DFT results

Ca2Ag3AuIn2 (P-4m2)
functional: MACE-MPA-0 (machine-learned potential)
volume: 22.0 Å³/atom

Rb2NaP (P63/mmc)
functional: GW (G0W0 from PBE)
calculated band gap: 0.77 eV

Li2CrO2 (P-3m1)
functional: HSE06 hybrid DFT
remark: not the ground state
density of states within about 0.2 eV of the Fermi level: 0.071 states/eV per atom
spin polarisation near the Fermi level: -0.06 %
largest spin moment on one atom: 2.643 μB

Rb4H2O2BrCl (Pm)
functional: LC-ωPBE
calculated band gap: 10.50 eV

ZrGa2Al3 (P-4m2)
functional: rSCAN
calculated band gap: 0.00 eV

Hf2AlN MAX phase (P63/mmc)
functional: MACE-MPA-0 (machine-learned potential)
bulk modulus: 148 GPa

MgCN2 (R-3m), under 12 GPa
functional: GLLB-SC
remark: doubtful: the differences between the cells may be largely numerical noise or rounding
hole mass (harmonic mean over directions): 1.039 m_e

TiZrSn2P2 (P4mm)
functional: DFT (PBEsol)
lowest optical phonon at the zone centre (negative if imaginary): -50.66 cm⁻¹

Sr2N2H (C2/c)
functional: r2SCAN meta-GGA
volume: 18.0 Å³/atom

Co3Zn (P4/mmm)
functional: PBEsol+DMFT
largest lasting moment of a d shell in the paramagnet: 0.862 μB
largest instantaneous moment of a d shell: 1.640 μB
mass enhancement of the quasiparticles: 2.465

Pt8NiAg (P2/m)
functional: HSE06 hybrid DFT
remark: doubtful
volume: 15.1 Å³/atom

C49 ZrSi2, +1.5% uniaxial deformation along [100]
functional: PET-OMat-S (machine-learned potential)
volume: 16.9 Å³/atom
experiment: unstrained ZrSi2 (Cmcm): volume 16.71 Å³/atom (diffraction)

BaPdS2O6 (C2/c)
functional: DFT (PBEsol)
bulk modulus: 39 GPa

NiIn2 (Fm-3m)
functional: HSE06 hybrid DFT
volume: 19.6 Å³/atom

Ti2NiAl3 (R-3m)
functional: PET-OMat-S (machine-learned potential)
shear modulus (Hill average): 88.20 GPa
Young's modulus (Hill average): 214.8 GPa
elastic constant C11: 239.3 GPa
elastic constant C12: 57.75 GPa
elastic constant C13: 74.81 GPa
elastic constant C33: 248.8 GPa

Pb4SnSTe4 (R-3m)
functional: HSE06 hybrid DFT
lattice constant a: 4.504 Å
lattice constant c: 55.22 Å
density: 7.650 g/cm³
mean distance to the nearest neighbour: 3.158 Å
shortest distance from S to its first shell of neighbours: 3.040 Å
longest distance from S to its first shell of neighbours: 3.040 Å

AgY2Sc (P4/mmm)
functional: PET-MAD-S 1.6 (machine-learned potential)
remark: without LO-TO splitting
top optical phonon: 173 cm-1

Ca2PtSe (R-3m)
functional: r2SCAN meta-GGA
hole mass (harmonic mean over directions): 0.310 m_e

HgSnN2 (I-42d)
functional: PET-OMat-S (machine-learned potential)
shear modulus (Hill average): 43.51 GPa
Young's modulus (Hill average): 115.0 GPa
elastic constant C11: 142.3 GPa
elastic constant C12: 88.98 GPa
elastic constant C13: 91.63 GPa
elastic constant C33: 139.3 GPa

Ba4Mg3ZnGe4 (I-42m)
functional: r²SCAN+SOC
remark: doubtful: it includes the strain energy of another functional's geometry
energy of mixing from BaMgGe and BaZnGe in the P4/nmm structure: 7.530 meV/atom

InSbO3 (R3m)
functional: SevenNet-0 (machine-learned potential)
elastic constant C44: 11.64 GPa
Poisson's ratio (Hill average): 0.373
longitudinal speed of sound in a polycrystal: 3.965 km/s
transverse speed of sound in a polycrystal: 1.782 km/s
elastic Debye temperature: 235.1 K

Li2PbF6 (P-31m)
functional: sX-LDA
calculated smallest direct gap: 6.290 eV

Li4Ag3AuS4 (C2/m)
functional: DFT (PBEsol)
bulk modulus: 43 GPa

BaGa3Al (I4mm)
functional: WC
density of states within about 0.2 eV of the Fermi level: 0.303 states/eV per atom

NiRhAl2 (Fm-3m)
functional: PET-OMat-S (machine-learned potential)
shear modulus (Hill average): 38.49 GPa
Young's modulus (Hill average): 107.4 GPa
elastic constant C11: 177.8 GPa
elastic constant C12: 167.0 GPa
elastic constant C44: 103.7 GPa
Poisson's ratio (Hill average): 0.395

HgZnSTe (I212121), -0.75% uniaxial strain along [001]
functional: DFT (PBEsol)
remark: without LO-TO splitting
top optical phonon: 294 cm-1

ordered AlP0.8As0.2 (I-4m2)
functional: PET-OMat-S (machine-learned potential)
volume: 21.4 Å³/atom

Rb2CsKAg4Se4 (C2/m)
functional: DFT (PBEsol)
bulk modulus: 32 GPa

Ti2TaBi (P4/mmm)
functional: LAK
density of states within about 0.2 eV of the Fermi level: 0.853 states/eV per atom
mean Fermi velocity: 3.205 10⁵ m/s

CsMg4PAs2 (P4/mmm)
functional: vdW-DF3-opt1
elastic Debye temperature: 291.8 K

NaGeP (R3m)
functional: optB88-vdW
energy of formation: -0.34 eV/atom

TaPt8 (I4/mmm)
functional: r2SCAN meta-GGA
density: 20.85 g/cm³
mean distance to the nearest neighbour: 2.748 Å
lattice constant a: 8.404 Å
lattice constant c: 3.929 Å
mean distance from the Ta site to its 12 nearest neighbours: 2.758 Å